DFT results

Formula  Symmetry  System  Functional  Result  observed
YAgMgTe3  R3m  -  r²SCANh  calculated band gap 2.08 eV  -
Al₄CuHf₄C₇  #166  -  r²SCAN  volume 12.1 Å³/atom  -
Bi2Ti2O7  P41212  -  r²SCAN  energy of formation -2.40 eV/atom  -
calcium manganate (CaMnO₃)  #63  -  r²SCAN+U  largest atomic moment 2.64 μB; magnetisation 0.68 T; lead of parallel spins over the best other order 1 meV per magnetic atom  CaMnO3 (orthorhombic perovskite, Pnma): ordered moment = 2.75 μB (for Mn)
NiAs-type beryllium selenide  -  -  r²SCAN  bulk modulus 93 GPa  BeSe (F-43m): bulk modulus = 92.2 GPa
Zn₂NdGe₂  #139  -  r²SCAN  bulk modulus 82 GPa  -
Al₆MgCa₃O₁₂  #160  -  r²SCAN  shear modulus 32 GPa; Young's modulus 81 GPa  -
Zn2GeO4  R-3  -  HSE06  volume 13.4 Å³/atom  volume = 13.41 Å³/atom (diffraction)
Sn₃Zr₅O  #193  -  r²SCAN  net moment 0.00 μB/atom  -
ordered In₀.₅Al₀.₅P  #122  -  DD-RSH-CAM with spin-orbit coupling  calculated band gap 2.43 eV  In0.5Al0.5P (zincblende random alloy, F-43m): smallest direct gap = 2.6 eV (film, low-temperature optical absorption)
PtRb₂Se₂  #71  temperature: 600, bands: hse06, carriers: electrons, doping: 19  strained cells' levels (r²SCAN, without spin-orbit coupling)  electrons' deformation potential 1.3 eV  -
CmVO₄  #14  -  r²SCAN+U  calculated least direct gap 3.33 eV  -
Tm₁₁S₁₄  #12  -  r²SCAN, from the Fermi surface  mean plasma frequency 2.78 eV  -
CoPt3  Pm-3m  (111) surface  r²SCAN  surface energy 1.73 J/m2  -
TaAlZn₂N₄  #7  -  HSE06  calculated least direct gap 4.53 eV; density 6.80 g/cm³; energy above competing phases -12 meV/atom  -
zinc metaborate (ZnB₂O₄)  #82  -  r²SCAN  mean linear thermal expansion at 300 K in the full quasi-harmonic approximation by r2SCAN 4.0 10⁻⁶/K; share of the positive part of the expansion at 300 K that modes with a negative Grüneisen parameter cancel, by r2SCAN 2 %  -